Calculated properties

crystal	space group	system	functional	remark	result	experiment
Ca2SnZrO6	Fm-3m	-	DFT (PBEsol)	-	density 4.823 g/cm³	-
RbAgO	I4/mmm	-	DFT (PBEsol)	-	volume 24 Å³ per atom	volume = 23.74 Å³/atom (diffraction)
cubic aluminum antimonide	-	-3% uniaxial strain along [111]	PET-MAD-S 1.6 (machine-learned potential)	-	volume 29 Å³ per atom	unstrained AlSb (F-43m): volume = 28.86 Å³/atom (diffraction)
MgSnSb2	R3m	-	r2SCAN meta-GGA	-	volume 35 Å³ per atom	-
Sr3Ni3SbAs2	I41md	-	DFT (PBE)	-	largest spin moment on one atom 0.000 μB	-
LaYAl2O6	R32	-	LAK	doubtful	hole mass (harmonic mean over directions) 1.717 m_e	-
K2CdF2Br2	P4/mmm	-	rev-vdW-DF2	-	hole mass (harmonic mean over directions) 0.947 m_e	-
TiSSe	P3m1	-	PBE+D3(BJ)	-	density 4.543 g/cm³; mean distance to the nearest neighbour 2.450 Å; lattice constant a 3.417 Å; lattice constant c 5.745 Å; mean distance from the Ti site to its 6 nearest neighbours 2.476 Å	-
Ba2LaNbO6	C2/m	+1.5% uniaxial strain along [001]	DFT (PBE)	-	lattice constant a 10.62 Å; lattice constant b 6.096 Å; lattice constant c 6.296 Å; density 6.032 g/cm³; mean distance to the nearest neighbour 2.205 Å; shortest distance from Ba to its first shell of neighbours 2.747 Å	-
ordered Pt2Ge0.5Si0.5	P-6m2	-	DFT (PBE)	-	energy of formation -0.3 eV per atom	-
zinc blende indium phosphide	F-43m	+1.2% biaxial strain in the (001) plane	r2SCAN meta-GGA	-	hole mass (harmonic mean over directions) 0.159 m_e	unstrained InP (F-43m): hole mass = 0.56 m_e (300 K)
scandium nitride (ScN)	Fm-3m	on the lattice of TiN	WC	-	density of states within about 0.2 eV of the Fermi level 0.046 states/eV per atom	-
ordered Ge1.5Si1.5N4	Pm	-1% uniaxial strain along [001]	PBE0@PBE	-	calculated smallest direct gap 5.716 eV	-
Ni6MnO8	R-3m	-	PW91	-	largest spin moment on one atom 2.610 μB	-
LaRu3SiSb	P-6m2	+1.6% uniaxial strain along [1-100], other dimensions held	PET-OMAD-S (machine-learned potential)	-	energy relative to the unstrained cell 3.121 meV/atom; uniaxial stress, positive in tension 3.318 GPa	-
GaAlNP	R3m	-	rev-vdW-DF2	-	volume 16 Å³ per atom	-
C	-	sheet	DFT (PBEsol)	doubtful	work function 4.3 eV	-
Sn4GeS5Se5	P3m1	-4.5% biaxial strain in the (0001) plane, other dimensions held	PET-OMat-S+D3(BJ) (machine-learned potential)	-	energy relative to the unstrained cell 49.06 meV/atom; mean in-plane stress, positive in tension -8.117 GPa	-
ordered In0.5Al0.5P0.5As0.5	Pmm2	-	GW (G0W0 from PBE)	-	calculated smallest direct gap 1.836 eV	-
ordered Sn0.2Ge0.1Si0.7	Cm	-1% biaxial strain in the (010) plane	PET-OMat-S (machine-learned potential)	-	volume 23 Å³ per atom	-
Mg6S3Te2Se	P31m	-	revPBE+D3	-	mean electron mass 0.25 electron masses	-
ordered Ga0.5Al0.5Sb	P-4m2	-	r2SCAN meta-GGA	-	volume 29 Å³ per atom	-
ordered MoTiSi1.5Ge0.5	Pm	-	DFT (PBEsol)	-	volume 15 Å³ per atom	-
beta-germanium nitride	-	+1.2% biaxial strain in the (0001) plane	DFT (PBEsol)	-	calculated band gap 1.7 eV	-